Task: estimate the r2SCAN meta-GGA result for ordered Cs$_{0.2}$K$_{0.8}$Cl [Immm] (on the lattice of CsRb4Cl5).
Answer: lowest Γ-point phonon frequency excluding acoustic modes (imaginary reported as negative) 30.32 cm⁻¹, relative permittivity ε$_r$ (electronic contribution, averaged over directions) 2.160 and directionally averaged long-wavelength refractive index 1.470

Q: What does PBEsol+DMFT give for SrMnCoP$_2$ [I$\bar{4}$m2]?
A: The long-time d-shell moment in the paramagnet (maximum over sites) is 0.371 μB, the maximum equal-time d-shell moment is 1.956 μB and the m*/m$_{band}$ is 1.355.

Task: estimate the DFT-LDA result for Mg$_2$Ta$_2$O$_7$ [Fd$\bar{3}$m].
Answer: relative permittivity ε$_r$ (electronic contribution, averaged over directions) 5.105, directionally averaged long-wavelength refractive index 2.259 and refractive index difference n$_e$ − n$_o$ 0.000

Task: estimate the DFT (PBEsol) result for ordered Mg$_{0.2}$Cd$_{0.8}$S$_{0.4}$Se$_{0.6}$ [R3m] (-4.5% uniaxial strain along [0001], other dimensions held).
Answer: E$_{strain}$ 14.52 meV per atom and uniaxial stress σ (positive in tension) -3.946 GPa

Task: estimate the DFT (PBEsol) result for cubic K$_2$LiAlH$_6$ (+1.6% biaxial strain in the (001) plane, other dimensions held).
Answer: static relative permittivity 10

Q: What does r2SCAN meta-GGA give for KScPo$_2$ [P6$_3$/mmc]?
A: The computed lowest direct band-gap energy E$_{dir}$ is 1.389 eV.

Q: What does HSE06 hybrid DFT give for BeOsSi [I4mm]?
A: The cell volume per atom is 11 A^3/atom.

Q: What does DFT (PBEsol) give for Rb$_2$HfBr$_6$ [I4/m]?
A: The shear modulus (VRH average) is 4.62 GPa, the Young's modulus E in the Hill approximation is 12.22 GPa, the second-order elastic constant C$_{11}$ is 21.49 GPa, the second-order elastic constant C$_{12}$ is 5.24 GPa and the second-order elastic constant C$_{13}$ is 9.08 GPa.

Task: estimate the LDA+U result for strontium zincate (SrZnO$_2$) [R$\bar{3}$m].
Answer: cell volume per atom 17 A^3/atom
When SrZnO2 (Pnma) is measured, the volume is 13.90 Å³/atom (diffraction).

Task: estimate the r2SCAN meta-GGA result for 6H-SiC [P63mc] (at 5 GPa).
Answer: lattice parameter along the a axis 3.056 Å, unit-cell edge length c 15.00 Å, density 3.293 g cm⁻³, avg. NN distance r$_{NN}$ 1.871 Å, distance from silicon to the closest atom in its first coordination shell 1.870 Å and longest Si–X distance (X = first-shell neighbor) 1.880 Å
Experiment gives SiC (6H, P63mc) at ambient pressure a density of 3.217 g/cm³ (X-ray). Experiment gives SiC (hexagonal, P63mc) at ambient pressure a = 3.081, c = 15.117 Å (300 K).

Q: What does PET-OMat-S (machine-learned potential) give for Pb$_3$CdSnS$_5$ [R3m]?
A: The shear modulus (VRH average) is 20.33 GPa, the Young's modulus E in the Hill approximation is 54.36 GPa, the second-order elastic constant C$_{11}$ is 76.17 GPa, the second-order elastic constant C$_{12}$ is 43.77 GPa, the second-order elastic constant C$_{13}$ is 44.65 GPa and the second-order elastic constant C$_{33}$ is 82.29 GPa.

Task: estimate the MEAM (force field) result for VPt [P4/mmm].
Answer: cell volume per atom 14 A^3/atom
Measurements on VPt (P4/mmm) find a volume of 14.08 Å³/atom (diffraction).